SrAlGa$_4$ (P6/mmm) | PET-OMAD-S (machine-learned potential) | volume: 20.1 Å³/atom
TiMnCoSn (F-43m), +3% biaxial strain in the (001) plane | PBEsol | volume: 14.0 Å³/atom
Ti$_2$GeN (R-3m) | HISS | volume: 12.6 Å³/atom
Cu$_3$SbS$_4$ (P-43m), -1.2% uniaxial strain parallel to [111] | optB88-vdW | volume: 20.3 Å³/atom; vs expt.: unstrained Cu3SbS4 (I-42m): volume = 19.55 Å³/atom (diffraction)
Ba$_2$CuO$_3$ (Immm) | r2SCAN | volume: 17.0 Å³/atom
RbNbSe$_3$ (Cmc2$_1$), biaxial ε$_∥$ = +1%, (001) plane | r2SCAN | volume: 30.2 Å³/atom
ScZrRuCu (Imm2) | HSE06 | volume: 17.0 Å³/atom
In$_4$Ga$_2$As$_3$Sb$_3$ (P3m1), +0.5% uniaxial strain parallel to [1-100] | PBEsol | volume: 29.6 Å³/atom